First-principles data

GW (G0W0@r2SCAN) gives potassium trichloride (001) (P-1) (15.2 Å thick film) a calculated minimum direct energy gap of 5.974 eV.

TASK gives ZnHgS2 (Pmc21) a calculated minimum direct energy gap of 1.721 eV.

DFT-HSE06 gives lead sulfide (010) (P21/m) (8.0 Å thick film) a calculated minimum direct energy gap of 1.888 eV. Experimentally, bulk PbS (rocksalt, Fm-3m) has a smallest direct gap of 0.41 eV (300 K).

DFT-r2SCAN gives the (110) surface of SrSn2Te3 (Pmc21) (4.0 Å film) a calculated minimum direct energy gap of 1.513 eV.

DFT-HSE06 predicts that CdCu2SiS4 (I-42m) has a calculated minimum direct energy gap of 2.300 eV and a reciprocal of the direction-averaged inverse hole effective mass of 0.598 mₑ. In the lab, CdCu2SiS4 (orthorhombic, Pmn21) shows a band gap of 2.45 eV.

HSEsol predicts that a two-dimensional (2D) nanosheet of Pt2ZrSe5Te (Cm) (1L) has a calculated minimum direct energy gap of 1.443 eV.

HLE17 gives the (0001) surface of SrAg2S2 (P-3m1) (13.8 Å film) a calculated minimum direct energy gap of 1.918 eV.

HSEsol predicts that Pb4MgSe5 (010) (C2/m) (8.4 Å thick film) has a calculated minimum direct energy gap of 2.031 eV.

r2SCAN+rVV10 gives Pb3Se2Te (11-20) (P-3m1) (4.4 Å thick film) a calculated minimum direct energy gap of 1.804 eV.

DFT-HSE06 predicts that lithium indium diselenide (11-20) (R-3m) (11.7 Å thick film) has a calculated minimum direct energy gap of 2.168 eV. Experiment gives bulk LiInSe2 (Pna21) a band gap of 2.83 eV (298 K).

HSE06+D3 gives cadmium iodide (P-3m1) a calculated minimum direct energy gap of 3.424 eV. When CdI2 (P63mc) is measured, the smallest direct gap is 3.8 eV (at an unstated temperature, by optical reflectivity, on a single crystal).

DFT-PBEsol gives Zn3HgSSe3 (Cm) a calculated minimum direct energy gap of 0.537 eV.

DFT-HSE06 predicts that the (010) surface of CuHgSI (Pna21) (8.3 Å film) has a calculated minimum direct energy gap of 2.152 eV.

DFT-HSE06 gives the (010) surface of In4AlPSb4 (Imm2) (11.2 Å film) a calculated minimum direct energy gap of 0.991 eV.

HSEsol gives ZnCaBaAs2 (110) (Cmc21) (16.7 Å thick film) a calculated minimum direct energy gap of 1.405 eV.

HISS predicts that a (100) film of SrSiAs2O8 (about 12 Å thick (on the ordered crystal's own axes), with Se for the outermost O) has a calculated minimum direct energy gap of 0.285 eV.

HSE12s gives CdRb2FCl3 (100) (Immm) (11.1 Å thick film) a calculated minimum direct energy gap of 5.204 eV.

HISS+SOC gives AuLiC2 (11-20) (P-6m2) (5.6 Å thick film) a calculated minimum direct energy gap of 2.661 eV.

TM predicts that Al3In2P2As3 (100) (C2) (18.2 Å thick film) has a calculated minimum direct energy gap of 1.356 eV.

DFT-HSE06 predicts that CdMgS2 (010) (Pmc21) (14.1 Å thick film) has a calculated minimum direct energy gap of 3.292 eV.

DFT-HSE06 predicts that Ga6PAs5 (100) (C2) (6.0 Å thick film) has a calculated minimum direct energy gap of 0.910 eV.

HSEsol gives a thin film exposing the (11-20) face of Zn2HgS3 (ca. 8 Å thick, in the ordered crystal's own setting, outermost S sites occupied by Se) a calculated minimum direct energy gap of 2.595 eV.

N12-SX gives KRbS (100) (Pnma) (12.2 Å thick film) a calculated minimum direct energy gap of 2.094 eV.

HISS gives TiHf2SiC4 (11-20) (P3m1) (6.8 Å thick film) a calculated minimum direct energy gap of 1.769 eV.